crystal, symmetry, case, method, average DOS within approximately ±0.4 eV of the Fermi level [states/eV per atom], largest local spin magnetic moment μ_spin [μ_B], ΔE relative to the FM-initialized calculation [meV per Fe atom], observed
Fe2B, I4/mcm, antiferromagnetic order between adjacent (001) planes, LDA, 1.431, 0.529, 46.70, "Fe2B (tetragonal CuAl2-type, I4/mcm): ordered moment = 1.9 μB (for Fe)"